Na3LuSb2F12 (P3) by r²SCAN => heat of formation -3.07 eV atom⁻¹
hexagonal Ta2N (P-31m) by GGA-PBEsol => heat of formation -1.06 eV atom⁻¹; vs expt.: formation enthalpy -270.7 kJ/mol, or -0.9352 eV/atom (298.15 K, combustion bomb calorimetry)
HfPd5 (P-62m) by r²SCAN => heat of formation -0.60 eV atom⁻¹
Nb2W (I4/mmm) by r²SCAN => heat of formation -0.03 eV atom⁻¹
GeNbS4 (Pm) by r²SCAN => heat of formation -0.76 eV atom⁻¹
CsLuZnTe3 (Cmcm) by r²SCAN+rVV10 => heat of formation -1.26 eV atom⁻¹
Ta3O7F (Pmmn) by r²SCAN+rVV10 => heat of formation -3.20 eV atom⁻¹
KAgY2S4 (R-3m) by r²SCAN => heat of formation -1.86 eV atom⁻¹
Ti2IrCuSn2 (I-42d) by r²SCAN => heat of formation -0.54 eV atom⁻¹
KSnAs3O6 (R3) by r²SCAN => heat of formation -1.41 eV atom⁻¹
Rh2BeSi (Fm-3m) by r²SCAN => heat of formation -0.85 eV atom⁻¹
ZrIr3B (Pm-3m) by r²SCAN => heat of formation -0.62 eV atom⁻¹